LAK run on ScInAlN3 (space group P3m1, No. 156), +2.4% axial strain in the [0001] direction finished: m_h* (harmonic average over directions) = 0.613 mₑ
PBEsol+SOC run on UFe4Si4 (space group I4/m, No. 87), biaxially strained by +2.4% in the (001) plane (remark: not the ground state) finished: magnetic moment = 0.21 μB per atom
mBJ run on Cu2InAlO4 (space group P2/m), at 1.5 GPa (remark: doubtful) finished: m_h* (harmonic average over directions) = 1.364 mₑ
r2SCAN+rVV10 run on CoNi3 (space group I4/mmm) finished: average volume per atom = 10.5 A^3/atom
HISS run on FeCuSi (space group Cmcm, No. 63), at 4 gigapascals finished: magnetic moment = 0.00 μB per atom
HSE run on silicon dioxide (SiO2) (space group P21/c, No. 14) finished: theoretical smallest valence-to-conduction band gap at the same k-point = 7.441 eV, m_h* (harmonic average over directions) = 3.184 mₑ [experiment: SiO2 (P42/mnm): optical gap 8.75 eV (single crystal, 290 K, optical absorption threshold)]
EAM (force field) run on ZrCo5 (space group F-43m, No. 216), -1.2% axial strain in the [111] direction finished: average volume per atom = 12.5 A^3/atom
GGA-PBEsol run on HfRh6Ga (space group P4/mmm, No. 123) finished: density of states within about 0.2 eV of the Fermi energy = 0.825 states/eV per atom
GGA-PBEsol run on Pd6Ga (space group R-3, No. 148) finished: E_f = -0.21 eV atom⁻¹
HSE run on Na3InCl6 (space group R3, No. 146), at 3 gigapascals finished: average volume per atom = 23.0 A^3/atom
r²SCAN run on Co2WSi3 (space group P-4m2, No. 115), biaxially strained by +1.6% in the (001) plane finished: average volume per atom = 13.7 A^3/atom
PBEsol+SOC run on HfPtTe4 (space group P2/m, No. 10) finished: density of states within about 0.2 eV of the Fermi energy = 0.482 states/eV per atom
GGA-PBEsol run on WZr2Mo2C5 (space group R3m, No. 160) finished: average volume per atom = 11.1 A^3/atom
GGA-PBEsol run on Zr3Ir2Cu (space group P4/mmm, No. 123) finished: density of states within about 0.2 eV of the Fermi energy = 0.680 states/eV per atom
GGA-PBEsol run on FeNi5 (space group Cmmm, No. 65) finished: length of lattice vector a = 3.478 Å, b lattice parameter = 10.39 Å, length of lattice vector c = 3.489 Å, density = 9.201 g/cc, mean nearest-neighbor separation = 2.443 Å, minimum first-shell coordination distance d_min of Fe = 2.440 Å
RPA@r2SCAN run on Ti4CrNi3 (space group P4/mmm, No. 123) (remark: doubtful: it includes the strain energy of another functional's geometry) finished: E_f = -0.25 eV atom⁻¹
HSE run on Nb3TiSi2Sn2 (space group P3m1, No. 156) finished: theoretical band gap = 0.00 eV
GGA-PBEsol run on chalcostibite copper antimony disulfide, at 1.5 gigapascals finished: theoretical smallest valence-to-conduction band gap at the same k-point = 1.001 eV [experiment: CuSbS2 (Pnma) at ambient pressure: smallest direct gap 1.6 eV (300 K, optical absorption)]
GGA-PBEsol run on La4Ga3 (space group R-3) finished: E_f = -0.47 eV atom⁻¹
PET-OMat-S (machine-learned potential) run on beta-strontium disilicide finished: average volume per atom = 23.0 A^3/atom [experiment: volume 22.63 Å³/atom (diffraction)]
PET-OMat-S (machine-learned potential) run on LiHg2GaTe4 (space group I-42m, No. 121) finished: elastic stiffness coefficient c44 = 19.40 GPa, polycrystalline Poisson's ratio ν (Hill average) = 0.299, longitudinal sound speed in the polycrystalline material = 2.794 km/s, polycrystalline transverse sound velocity = 1.495 km/s, Debye characteristic temperature from elastic data = 153.8 K
GLLB-SC run on CsCdCoH6 (space group P312, No. 149), at 3 gigapascals finished: m_h* (harmonic average over directions) = 1.914 mₑ
WC run on MgTe (space group F-43m), +0.5% biaxial strain in the (110) plane finished: theoretical smallest valence-to-conduction band gap at the same k-point = 2.285 eV [experiment: unstrained MgTe (zincblende, F-43m): band gap 3.4 eV (direct, low temperature)]
GGA-PBEsol run on HfGe2 (space group Cmcm) finished: E_f = -0.57 eV atom⁻¹
GGA-PBEsol run on MgPbSnS3 (space group P3m1, No. 156) finished: elastic stiffness coefficient c44 = 45.60 GPa, polycrystalline Poisson's ratio ν (Hill average) = 0.286, longitudinal sound speed in the polycrystalline material = 4.441 km/s, polycrystalline transverse sound velocity = 2.429 km/s, Debye characteristic temperature from elastic data = 286.2 K
r²SCAN run on NaIn2Br3 (space group C2/m, No. 12), C2 site ordering, fraction of unlike pairs = 50% finished: E_f = -1.16 eV atom⁻¹
r²SCAN run on HgCd3S3Te (space group R3m, No. 160) finished: average volume per atom = 27.8 A^3/atom
PET-MAD-S 1.6 (machine-learned potential) run on Sc4RhAu2Ga (space group R-3m, No. 166), at 6 gigapascals finished: average volume per atom = 17.6 A^3/atom
SCAN run on wurtzite indium(III) nitride (space group P63mc, No. 186), biaxially strained by +1.5% in the (0001) plane finished: average volume per atom = 15.8 A^3/atom [experiment: unstrained InN (P63mc): volume 15.39 Å³/atom (diffraction)]
r2SCAN+rVV10 run on La4TiAsTe2 (space group P2/m, No. 10) finished: density of states within about 0.2 eV of the Fermi energy = 0.532 states/eV per atom, electron spin polarization in an energy window around E_F = -7.89 %, maximum local spin moment = 2.559 Bohr magnetons
GGA-PBEsol run on CrRu2Pt6 (space group C2/m, No. 12) (remark: not the ground state) finished: average volume per atom = 14.3 A^3/atom
r²SCAN run on Al5InN2As4 (space group P3m1, No. 156) finished: spectral reflectance at 589 nm = 24.84 %, refractive index at 589 nm = 2.974, Im(ñ) at 589 nm = 0.182, refractive index at 193 nm = 1.911, Im(ñ) at 193 nm = 2.582